When La₂Cu₂Cd in Immm, orthorhombic is calculated with PET-OMat-S (machine-learned potential), the mean atomic volume is 23.9 Å³/atom.

We ran HSE06 on Hf₂Nb₃MoN₆ in Amm2, orthorhombic ((001) in-plane biaxial strain of -1%) and found that its mean atomic volume is 10.5 Å³/atom.

We ran rev-vdW-DF2 on ScAsSeTe2 in R-3m and found that its mean atomic volume is 26.7 Å³/atom.

We ran r2SCAN on PdNi₃Au₃In₃ in P3m1, trigonal ((0001) in-plane biaxial strain of -2.4%) and found that its mean atomic volume is 16.8 Å³/atom.

We ran PBEsol on BaPb₂Ta₂O₈ in R3m, rhombohedral and found that its mean atomic volume is 16.7 Å³/atom.

When PtRhCo₈ in P4/m, tetragonal is calculated with SevenNet-l3i5 (machine-learned potential), the mean atomic volume is 11.6 Å³/atom.

We ran WC on Zr3NbAl2C2 in P3m1 (+2% biaxial strain in the (0001) plane) and found that its mean atomic volume is 16.8 Å³/atom.

When CaMg₂CdTe₃Se in P1, triclinic is calculated with PET-OMat-S (machine-learned potential), the mean atomic volume is 29.2 Å³/atom.

We ran SevenNet-l3i5 (machine-learned potential) on Ru₆Rh₆CuNi₃ in Fmm2, orthorhombic and found that its mean atomic volume is 13.4 Å³/atom.

We ran HSE06+D3 on C₆H₂Br₂N₂O in P2₁2₁2₁, orthorhombic (at p = 1 GPa) and found that its mean atomic volume is 13.6 Å³/atom. In the lab, C6H2Br2N2O (P212121) at ambient pressure shows a volume of 13.87 Å³/atom (200 K, diffraction).

We ran SevenNet-0 (machine-learned potential) on Nb2Co3Cu in R-3m (+1% biaxial strain in the (10-10) plane) and found that its mean atomic volume is 13.1 Å³/atom.

We ran TPSS on CsBaHgBi in F4̄3m, cubic and found that its mean atomic volume is 41.4 Å³/atom.

When Ni₉ZnBi₂ in P4/mmm, tetragonal is calculated with SevenNet-0 (machine-learned potential), the mean atomic volume is 13.1 Å³/atom.

When Mg₂SnO₄ in C2/m, monoclinic (uniaxial strain ε = -0.75% along [100]) is calculated with PBEsol, the mean atomic volume is 11.4 Å³/atom.

We ran SG4 on Ni₂PtCu₄Al₃ in P3m1, trigonal (at p = 8 GPa) and found that its mean atomic volume is 13.0 Å³/atom.

When Nb₂Au in C2/m, monoclinic is calculated with r²SCAN+rVV10, the mean atomic volume is 17.6 Å³/atom.

When Sc₆C₂N in C2/m, monoclinic is calculated with PET-OMat-S (machine-learned potential), the mean atomic volume is 17.2 Å³/atom.

When Sc₂Si₂O₇ in P2₁/c, monoclinic is calculated with r2SCAN, the mean atomic volume is 11.4 Å³/atom. In the lab, Sc2Si2O7 (C2/m) shows a volume of 11.47 Å³/atom (diffraction).

When Ta₂V₄FeIr in Pm, monoclinic (uniaxial strain ε = +0.5% along [010]) is calculated with PBEsol, the mean atomic volume is 14.0 Å³/atom.

When NbSn₂S₅Se in P3m1, trigonal (uniaxial strain ε = -0.75% along [112̄0]) is calculated with rev-vdW-DF2, the mean atomic volume is 22.0 Å³/atom.

When ZnCdHg₃S₂Te₃ in Pm, monoclinic is calculated with SOGGA, the mean atomic volume is 28.8 Å³/atom.

When Sr₂RhCdN in P4/mmm, tetragonal is calculated with PBEsol, the mean atomic volume is 22.1 Å³/atom.

When TiPt2S2Se4 in Cm is calculated with rev-vdW-DF2, the mean atomic volume is 20.6 Å³/atom.

When CoAg₂Cu in P4/mmm, tetragonal is calculated with PBEsol, the mean atomic volume is 13.9 Å³/atom.